When GaAl2B2Sb5 (R3m) (under uniaxial strain of -1.5% in the [0001] direction) is calculated with vdW-DF2 (remark: without LO-TO splitting), the highest optical phonon frequency at Γ is 529 cm⁻¹.
When Cd4HgTe5 (I-4m2) is calculated with PET-OMat-S (machine-learned potential), the arithmetic mean of the Voigt and Reuss shear moduli is 12.71 GPa, the Young's modulus E in the Hill approximation is 33.85 GPa, the elastic stiffness constant C11 is 54.46 GPa, the elastic stiffness constant C12 is 17.61 GPa, the elastic stiffness constant C13 is 28.65 GPa and the elastic stiffness constant C33 is 43.24 GPa.
We ran DFT-r2SCAN on MgAg2SiS4 (I-42m) (at p = 4 GPa) and found that its lattice parameter a is 5.365 angstrom, its c-axis length is 11.41 angstrom, its calculated density is 4.008 g/cm^3, its ⟨dNN⟩ is 2.250 angstrom, its shortest S–neighbor distance in the first coordination shell is 2.117 angstrom and its first-shell S bond distance (max.) is 2.117 angstrom.
We ran PET-MAD-S 1.6 (machine-learned potential) on RuPdGa2 (P4/mmm) and found that its elastic stiffness constant C44 is 88.68 GPa, its νH is 0.300, its longitudinal wave velocity of the polycrystalline aggregate is 5.350 km s⁻¹, its polycrystalline transverse sound velocity is 2.857 km s⁻¹ and its Debye temperature ΘD from the average sound velocity is 396.3 K.
We ran DFT-HSE06 on RbLaTl2Br6 (R3) and found that its calculated minimum direct band gap is 4.910 eV.
When ZrTiNbN3 (P312) is calculated with PET-OMat-S (machine-learned potential), the elastic stiffness constant C44 is 119.4 GPa, the νH is 0.289, the longitudinal wave velocity of the polycrystalline aggregate is 7.816 km s⁻¹, the polycrystalline transverse sound velocity is 4.259 km s⁻¹ and the Debye temperature ΘD from the average sound velocity is 630.8 K.
When TiMoRu (P4/nmm) is calculated with DFT-PBEsol, the bulk resistivity at room temperature is 21.9 uOhm cm.
We ran MACE-MPA-0 (machine-learned potential) on Ta3TiC2 (P-3m1) and found that its arithmetic mean of the Voigt and Reuss shear moduli is 102.9 GPa, its Young's modulus E in the Hill approximation is 270.1 GPa, its elastic stiffness constant C11 is 429.4 GPa, its elastic stiffness constant C12 is 145.8 GPa, its elastic stiffness constant C13 is 145.5 GPa and its elastic stiffness constant C33 is 425.3 GPa.
When Rh6GaSn (Cmmm) is calculated with DFT-r2SCAN, the density of states within about 0.4 eV of the Fermi energy is 0.965 states/eV per atom, the highest Γ-point phonon frequency of the simulation cell is 246.3 cm⁻¹ and the enthalpy of mixing ΔH_mix from the I4/mmm end members Rh3Sn and Rh3Ga is 14.36 meV atom⁻¹.
We ran DFT (LDA) on Cs3ClBr2 (P-3m1) and found that its formation enthalpy is -2.28 eV atom⁻¹.
We ran DFT-r2SCAN on In5NAs3Sb (R3m) (at 0.5 GPa) and found that its density of states within about 0.2 eV of the Fermi energy is 0.083 states/eV per atom.
We ran DFT (LDA) on Ag6S2Se (I4/mmm) (remark: without LO-TO splitting) and found that its highest optical phonon frequency at Γ is 260 cm⁻¹.
When Hf2TiMnAl3 (P6mm) (under uniaxial strain of +1% in the [11-20] direction) is calculated with DFT-r2SCAN (remark: doubtful), the lowest q = 0 optical phonon frequency ν_opt (minus sign if imaginary) is 110.8 cm⁻¹.
We ran r2SCAN+D3(BJ) on Sn2PtS4Se2 (C2/m) ((100) biaxial strain, ε = -1%) (remark: without LO-TO splitting) and found that its highest optical phonon frequency at Γ is 326 cm⁻¹.
We ran PBEsol+DMFT on CoNiAg (I4mm) and found that its largest long-lived d-shell local moment in the paramagnetic state is 1.487 μB, its largest instantaneous d-shell moment m_inst is 1.809 μB and its m*/m_band is 5.415.
We ran AM05 on Ca2Pd3Ga (R-3m) and found that its calculated energy gap is 0.00 eV.
We ran DFT-PBEsol on MgPb3S4 (C2/m) (remark: doubtful) and found that its ε(0) is 61.5.
We ran DFT (LDA) on anti-ThCr2Si2-type La2BiO2 (+2.25% [001]/[100] shear strain) and found that its density of states within about 0.2 eV of the Fermi energy is 0.156 states/eV per atom, its strain-induced change in total energy is 0.991 meV atom⁻¹ and its τ_shear is 0.628 GPa.
When LaAl3C3 (P6_3/mmc) is calculated with DFT-PBEsol, the bulk modulus B0 is 148 GPa.
When Sc2O3 (scandium sesquioxide) (P6_3/mmc) is calculated with DFT-PBEsol (remark: without LO-TO splitting), the highest optical phonon frequency at Γ is 663 cm⁻¹. In experiments on Sc2O3 (Ia-3), the highest zone-centre phonon is 669 cm⁻¹ (powder, Raman).
When TiSiO4 (titanium orthosilicate) (I-4) is calculated with DFT-HSE06, the volume per atom is 20.3 Å³/atom.
We ran DFT-PBEsol on Sc2AlN3 (Immm) (under uniaxial strain of -0.5% in the [001] direction) and found that its lowest q = 0 optical phonon frequency ν_opt (minus sign if imaginary) is 112.8 cm⁻¹.
We ran DFT-HSE06 on SnB2TiS6 (R-3) and found that its calculated density is 3.120 g/cm^3, its ⟨dNN⟩ is 1.982 angstrom, its lattice parameter a is 5.980 angstrom, its c-axis length is 19.62 angstrom and its mean first-shell distance ⟨R⟩ for the S site is 1.812 angstrom.
When wurtzite BeS (P63mc) (-1.5% biaxial strain in the (11-20) plane) is calculated with HSE06+BSE, the refractive index at λ = 589 nm from the Bethe–Salpeter equation is 2.495.
When Lu2AsO2 (I4/mmm) is calculated with PBEsol+SOC, the density of states within about 0.2 eV of the Fermi energy is 0.146 states/eV per atom.
We ran DFT-r2SCAN on tetragonal barium tungsten oxide ((001) biaxial strain, ε = +1%) and found that its strain-induced change in total energy is 1.123 meV atom⁻¹ and its mean in-plane stress (negative in compression) is 1.054 GPa.
We ran TPSSh on Mg2ZnCdPt2O8 (Imm2) and found that its calculated energy gap is 2.10 eV.
We ran DFT-r2SCAN on α-tungsten monocarbide (+3% biaxial strain parallel to (11-20), zero out-of-plane strain) and found that its density of states within about 0.2 eV of the Fermi energy is 0.124 states/eV per atom, its strain-induced change in total energy is 56.41 meV atom⁻¹ and its mean in-plane stress (negative in compression) is 27.10 GPa.
We ran DFT-PBEsol on Mg3Ti2 (R-3m) (at the lattice parameters of Mg3Hf2) (remark: without LO-TO splitting) and found that its highest optical phonon frequency at Γ is 281 cm⁻¹.
We ran DFT-r2SCAN on magnesium metasilicate ilmenite (under uniaxial strain of -0.75% in the [1-100] direction) and found that its ε(0) is 9.2. Experimentally, unstrained MgSiO3 (enstatite, Pbca) has a static permittivity of 8.23.
When LaRuAsO (P4/nmm) is calculated with DFT-HSE06, the volume per atom is 18.0 Å³/atom.
We ran MS1 on Ba3La (Cmmm) (remark: doubtful) and found that its mean magnitude of the group velocity on the Fermi surface is 2.396 10⁵ m/s.